Calculated properties

Within rev-vdW-DF2, trigonal WMoSe2Te2 (space group P3m1, no. 156) is found to have a lattice constant a of 3.419 Å and a lattice constant c of 13.60 Å.

rock-salt ZnO (space group Fm-3m) was studied in PBE, where its bulk modulus equals 166 GPa. Measurements on it find a bulk modulus of 202.5 GPa (powder, 300 K, high-pressure X-ray diffraction).